Computed values

Formula & Symmetry & Case & Functional & Remark & Result & measured \\
\hline
KMgBiBr6 & P312 & - & HSE & - & computed direct band gap 4.394 eV & - \\
CaSc2Rh3 & P4/mmm & at the lattice parameters of CaSc2Pt3 & r²SCAN & - & density of states within about 0.2 eV of the Fermi energy 0.378 states/eV per atom & - \\
Ti3Pt & Pm-3n & at 3 GPa & LDA & - & computed electronic band gap 0.0 eV & Ti3Pt (A15, Pm-3n) at ambient pressure: band gap = 0 eV (a metal, no gap) \\
BaLaTe2 & R-3m & +2% biaxial (0001) strain at constant perpendicular cell length & HSE & without LO-TO splitting & highest Γ-point phonon frequency 128 cm⁻¹ & - \\
germania (GeO2) & Pna21 & -0.5% strain applied along the [100] axis & r²SCAN & - & energy difference ΔE with respect to the unstrained lattice 0.049 meV/atom; uniaxial tensile stress (negative in compression) -0.207 GPa & - \\
Ti2Sn & I4/mmm & - & LDA & - & V/N 17 A^3/atom & Ti2Sn (P63/mmc): volume = 17.81 Å³/atom (diffraction) \\
body-centered tetragonal zinc oxide & - & +2.4% strain applied along the [001] axis & rigid-ion Morse (force field) & - & V/N 12 A^3/atom & unstrained ZnO (P63mc): volume = 11.90 Å³/atom (293 K, diffraction) \\
Rb4RuO4 & C2/m & - & GGA-PBEsol & doubtful: the gap is so narrow that the bands may be inverted & conduction-band effective mass 3.70 m0 & - \\